DFT results

With M06-2X, we obtain for C14H12O8S4 (P-1) (+2.4% uniaxial strain along [100]) a calculated smallest direct gap of 4.072 eV.

Calculations on kesterite CdCu2GeSe4 (I-4) (on the lattice of MgCu2GeSe4) with SCAN (remark: doubtful: the gap is so narrow that the bands may be crossed or inverted) yield a calculated smallest direct gap of 0.074 eV. Experiment gives unstrained CdCu2GeSe4 (tetragonal stannite, I-42m) a band gap of 1.2 eV (single crystal, 300 K, optical absorption).

With r2SCAN+D3(BJ), we obtain for thortveitite-type In2Ge2O7 (+3% shear strain between [001] and [010]) a calculated smallest direct gap of 2.683 eV. Experimentally, unstrained In2Ge2O7 (C2/m) has a band gap of 4.43 eV.

Calculations on Cd4SnSe5 (I-4) with HSE06 hybrid DFT yield a calculated smallest direct gap of 2.109 eV.

With GW (G0W0 from HSE06), we obtain for K2NaAg3C6 (C2/m) a calculated smallest direct gap of 4.450 eV.

Calculations on Ta2Ni2AlIn (P-4m2) with DFT-LDA (remark: doubtful: the gap is so narrow that the bands may be crossed or inverted) yield a calculated smallest direct gap of 0.063 eV.

Calculations on Ti3WN6 (Cmc21) with HSE06 hybrid DFT yield a calculated smallest direct gap of 2.144 eV.

With DFT (PBEsol), we obtain for Ba2BiTaO6 (C2/m) (+2% uniaxial strain along [100]) a calculated smallest direct gap of 2.475 eV. Experimentally, Ba2BiTaO6 (R-3) has a band gap of 3.2 eV (film, 40 nm, optical absorption).

Calculations on PbTiAs2O8 (C2/m) with HSE06 hybrid DFT yield a calculated smallest direct gap of 4.135 eV and a hole mass (harmonic mean over directions) of 1.127 m_e.

Calculations on CaAu2GeS2Se2 (C2) (+2.4% biaxial strain in the (100) plane, other dimensions held) with rev-vdW-DF2 yield a calculated smallest direct gap of 1.107 eV.

Calculations on Y3Sc2Al2N7 (I4/mmm) with HSE06 hybrid DFT yield a calculated smallest direct gap of 1.149 eV.

Calculations on PbCd2SSe2 (Cm) with r2SCAN meta-GGA yield a calculated smallest direct gap of 2.170 eV.